First-principles data

ordered Ga₀.₇₅Al₀.₂₅As₀.₂₅P₀.₅Sb₀.₂₅ (No. 39) by PET-OMat-S (machine-learned potential) => shear modulus (Hill average) 39.25 GPa, Young's modulus (Hill average) 97.41 GPa, highest zone-centre vibration of the computed cell 399.7 cm⁻¹, energy relative to the Pmm2 order -13.72 meV/atom
WTiSi₂ (No. 25), +2% isotropic strain within the (001) plane by GGA-PBEsol (remark: doubtful) => energy relative to the unstrained cell 11.49 meV/atom
Pb₂HfTaO₆ (No. 123) by r²SCAN (remark: doubtful: it includes the strain energy of another functional's geometry) => formation energy -2.53 eV/atom
Fe3Co2Ni (P4/mmm), +5.4% shear strain between [100] and [001] by GGA-PBEsol => density of states within about 0.2 eV of the Fermi level 1.047 states/eV per atom, spin polarisation near the Fermi level -74.21 %, largest spin moment on one atom 2.700 μB, energy relative to the unstrained cell 13.06 meV/atom, shear stress 7.036 GPa
Ruddlesden-Popper La₂CoO₄ (No. 139), collinear AFM, moments changing sign from one (101) plane to the next by GGA-PBE => volume 13.4 Å³/atom; vs experimental value: La2CoO4 (Cmce): volume 13.50 Å³/atom (diffraction)
ordered TaW₀.₂₅Mo₀.₇₅N₂ (No. 12) by r²SCAN => density of states within about 0.4 eV of the Fermi level 0.382 states/eV per atom
Sn₂Si₄CGe₅ (No. 156) by PET-OMat-S (machine-learned potential) => elastic constant C44 32.32 GPa
MgI₂ (magnesium iodide) (No. 166), +3% (0001) biaxial strain, out-of-plane dimension fixed by PET-OMat-S+D3(BJ) (machine-learned potential) => lowest optical phonon at the zone centre (negative if imaginary) 60.76 cm⁻¹
TiO2 (Fm-3m), on the lattice of ZrO2 by GGA-PBEsol => lowest optical phonon at the zone centre (negative if imaginary) -255.8 cm⁻¹
SrCaSn (No. 62) by GGA-PBE => lattice constant a 8.459 Å, lattice constant b 5.189 Å, lattice constant c 9.666 Å, density 3.857 g/cm³, mean distance to the nearest neighbour 3.302 Å; vs experimental value: a = 8.421, b = 5.168, c = 9.685 Å (single crystal, single-crystal X-ray diffraction, on the paper's own axes)
WRe7 (Pmmm), +3% uniaxial strain along [100] by GGA-PBEsol => density of states within about 0.2 eV of the Fermi level 0.814 states/eV per atom, energy relative to the unstrained cell 18.02 meV/atom, uniaxial stress, positive in tension 12.69 GPa
ordered W₀.₇₅Mo₀.₂₅Se₁.₇₅Te₀.₂₅ (No. 8) by PBE0 => calculated smallest direct gap 2.335 eV
elpasolite-type Cs₂AgInF₆ by GGA-PBEsol => static dielectric constant 9.4
HfTa2NbC4 (R3m) by GGA-PBEsol => density of states within about 0.2 eV of the Fermi level 0.290 states/eV per atom
IrRhAl₂ (No. 123), -1% isotropic strain within the (001) plane by PET-OMat-S (machine-learned potential) => volume 13.5 Å³/atom
Cs₃CeBr₆ (No. 225), 1.5 GPa by GGA-PBE => largest spin moment on one atom 0.944 μB
ordered YSc₀.₅Al₀.₅N₂ (No. 8) by PET-OMAD-S+D3(BJ) (machine-learned potential) => formation energy -1.75 eV/atom
AsAl₂BN₄ (No. 6) by GGA-PBE => mean electron effective mass 0.97 m_e
Na2SeO3 (P321), +2.25% biaxial strain in the (0001) plane by GGA-PBEsol => hole mass (harmonic mean over directions) 6.364 m_e, energy relative to the unstrained cell 4.060 meV/atom, mean in-plane stress, positive in tension 2.152 GPa
fluorite-type Al₂Cu (No. 225), 5 GPa by EAM (force field) (remark: without LO-TO splitting) => highest zone-center phonon frequency 252 cm-1
Pb₂Fe₃O₅ (No. 10) by PBE+U => largest spin moment on one atom 3.710 μB
SnGe₆Pb (No. 156), +2.25% isotropic strain within the (0001) plane by r²SCAN => volume 27.5 Å³/atom
Ta3Nb3Sn2 (R32) by GGA-PBEsol => volume 18.2 Å³/atom
MoAs2 (C2/m), +3.6% shear strain between [001] and [010] by LDA => density of states within about 0.2 eV of the Fermi level 0.331 states/eV per atom, energy relative to the unstrained cell 5.194 meV/atom, shear stress 2.809 GPa